HfGePo [P4/nmm, No. 129] by rev-vdW-DF2 → cell volume per atom 24.5 Å3/atom
CeHg3Se2F6 [P-3m1] by r²SCAN+D4 → cell volume per atom 22.1 Å3/atom
SrRh<sub>2</sub>Sb<sub>2</sub> [I4/mmm, No. 139] by r²SCAN+rVV10 → cell volume per atom 22.5 Å3/atom
Na<sub>2</sub>Cd<sub>2</sub>SnAs [P4mm, No. 99] by DFT-r2SCAN → cell volume per atom 25.2 Å3/atom
HfZr<sub>2</sub>Cl<sub>6</sub> [Cm, No. 8] by r²SCAN+rVV10 → cell volume per atom 21.2 Å3/atom
CaIn<sub>2</sub>Sn [P4/mmm, No. 123] by DFT-r2SCAN → cell volume per atom 26.1 Å3/atom
CsCd(NO2)3 [R3] by DFT-r2SCAN → cell volume per atom 14.7 Å3/atom [experiment: volume 14.77 Å³/atom (diffraction)]
Rb<sub>2</sub>Te<sub>2</sub>Br [I4/mmm, No. 139] by DFT-PBEsol → cell volume per atom 37.3 Å3/atom
Na<sub>5</sub>Bi<sub>4</sub> [I4/mmm, No. 139] by r²SCAN+rVV10 → cell volume per atom 28.8 Å3/atom
Na2HPO4 [Pmn21] by DFT-r2SCAN → cell volume per atom 13.0 Å3/atom
KGe<sub>3</sub>TaO<sub>9</sub> [P-6c2, No. 188] by DFT-r2SCAN → cell volume per atom 15.4 Å3/atom [experiment: volume 15.25 Å³/atom (diffraction)]
Mg<sub>2</sub>SbO<sub>3</sub>(OH)<sub>3</sub> [Cm, No. 8] by r²SCAN+rVV10 → cell volume per atom 9.5 Å3/atom